First-principles data

Within MACE-MPA-0 (machine-learned potential), CaAuAs [No. 187] (under uniaxial strain of -2.4% in the [1-100] direction) is found to have an energy relative to the unstrained cell of 3.913 meV/atom and a uniaxial stress, positive in tension of -2.281 GPa. HfTiVTe6 [No. 156] was studied in r²SCAN+D3(BJ), where its net moment equals 0.1 μB/atom. Sc2Mn2Ga2C [No. 12] (pressurized to 5 GPa) was studied in DFT (PBEsol), where its lattice constant a equals 10.26 Å, its lattice constant b equals 3.234 Å, its lattice constant c equals 6.873 Å, its density equals 6.074 g/cm³, its mean distance to the nearest neighbour equals 2.115 Å and its shortest distance from Mn to its first shell of neighbours equals 1.813 Å. C2H6N10S2 [No. 2] was studied in rVV10, where its calculated smallest direct gap equals 2.203 eV. Al5B2P5As2 [No. 44] was studied in GFN1-xTB (tight binding), where its volume equals 19 Å³/atom. Cs2PdS2 [No. 36] (-3.6% biaxial strain parallel to (100), zero out-of-plane strain) was studied in DFT (PBEsol) (remark: doubtful: two programs disagree under PBEsol), where its energy relative to the unstrained cell equals 19.21 meV/atom. Rh2NiCuAl4 [No. 38] was studied in DFT (PBEsol), where its density of states within about 0.2 eV of the Fermi level equals 0.381 states/eV per atom. Within DFT (PBEsol), CaAl2Se2S2 [P-4] (remark: doubtful) is found to have a hole mass (harmonic mean over directions) of 1.305 m_e. Ba2CoKN [No. 123] was studied in HSE06 hybrid DFT, where its energy of formation equals 0.4 eV/atom. In2AlPAs2 [No. 156] was studied in HSE06 hybrid DFT, where its calculated smallest direct gap equals 1.202 eV and its hole mass (harmonic mean over directions) equals 0.195 m_e. Within r2SCAN meta-GGA, ScTaCoSi2 [No. 12] (+1% (010) biaxial strain) is found to have a lattice constant a of 9.596 Å, a lattice constant b of 3.842 Å, a lattice constant c of 9.196 Å, a density of 7.623 g/cm³, a mean distance to the nearest neighbour of 2.409 Å and a shortest distance from Sc to its first shell of neighbours of 2.635 Å. In experiments on Ba2ZnUO6 (Fm-3m), a = 8.397 Å (experimental value quoted from Galasso). cubic double perovskite Ba2ZnUO6 was studied in HSE06 hybrid DFT, where its density equals 7.579 g/cm³, its mean distance to the nearest neighbour equals 2.250 Å, its lattice constant a equals 8.391 Å and its mean distance from the Zn site to its 6 nearest neighbours equals 2.134 Å.